DFT results

compound	symmetry	case	observed	functional	result
ScFeGe	No. 189	+1% equibiaxial strain in (10$\bar{1}$0)	ScFeGe (P-62m): ordered moment 0.53 μB (for Fe, at 4 K, by neutron diffraction, on a single crystal)	DFT (LDA)	DOS near E$_F$ (about ±0.2 eV) 1.132 states/eV per atom; spin polarization P close to the Fermi level -51.62 %; highest spin moment of any atom 1.735 Bohr magnetons
La$_2$Sc$_2$Si$_3$	No. 187	lattice parameters set to La$_2$Y$_2$Si$_3$ values	-	DFT-PBEsol	DOS near E$_F$ (about ±0.2 eV) 1.118 states/eV per atom
2H-NbSe2	P63/mmc	-1% biaxial strain in the (0001) plane	-	PBE+D3(BJ)	DOS near E$_F$ (about ±0.2 eV) 0.825 states/eV per atom; ΔE vs. the undeformed cell 2.547 meV atom⁻¹; mean in-plane stress σ$_∥$ (positive = tensile) -1.827 GPa
epsilon-dititanium nitride	No. 136	ε_[100] = +3%, uniaxial	-	r2SCAN+rVV10	DOS near E$_F$ (about ±0.2 eV) 0.456 states/eV per atom